Experiment gives C10H18Cu2N4O10 (P-1) a volume of 9.18 Å³/atom (120 K, diffraction). With r2SCAN+rVV10, we obtain for C₁₀H₁₈Cu₂N₄O₁₀ [P-1] a mean atomic volume of 9 Å3/atom.
With r²SCAN, we obtain for Al₂RhRu [P4/mmm] an optical reflectivity R at 450 nm of 42 %, an optical reflectivity R at 550 nm of 42 %, an optical reflectivity R at 633 nm of 44 % and an optical reflectivity R at 650 nm of 45 %.
Calculations on C₃H₆BiI₂NS₂ [C2/c] with r2SCAN+rVV10 yield a bulk-to-shear modulus ratio of 2.31, a speed of longitudinal sound waves of 2.20 km/s, a vt of 1.15 km/s, a Debye sound velocity vD of 1.29 km/s, a characteristic Debye temperature Θ of 147 K and a minimum lattice thermal conductivity of 0.37 W m⁻¹ K⁻¹.
With r²SCAN, we obtain for CuGa₃Ge₂Mg₃ [P-62m] an average partial charge on magnesium by Bader partitioning of 1.61 e, an average partial charge on copper by Bader partitioning of -0.99 e, an average partial charge on gallium by Bader partitioning of -0.18 e and an average partial charge on germanium by Bader partitioning of -1.64 e.
In the lab, Ca2N2Ni (I4/mmm) shows a volume of 15.56 Å³/atom (297 K, diffraction). With r²SCAN, we obtain for Ca₂N₂Ni [C2/m] a mean atomic volume of 15 Å3/atom.
With r²SCAN, we obtain for Al₂CuZr₂ [C2/m] an average partial charge on zirconium by Bader partitioning of 1.25 e, an average partial charge on copper by Bader partitioning of -2.16 e and an average partial charge on aluminum by Bader partitioning of -0.18 e.
Calculations on Ni₃Si₂Y₂ [C2/m] with r²SCAN yield an orbital-resolved DOS at EF for Y 4d (eV⁻¹ per Y atom) of 0.84, an orbital-resolved DOS at EF for Ni 3d (eV⁻¹ per Ni atom) of 0.53 and an orbital-resolved DOS at EF for Si 3p (eV⁻¹ per Si atom) of 0.38.
Calculations on Pt2Ag3Au3 [Pmmm] with HSE yield a calculated VBM–CBM gap of 0.0 eV.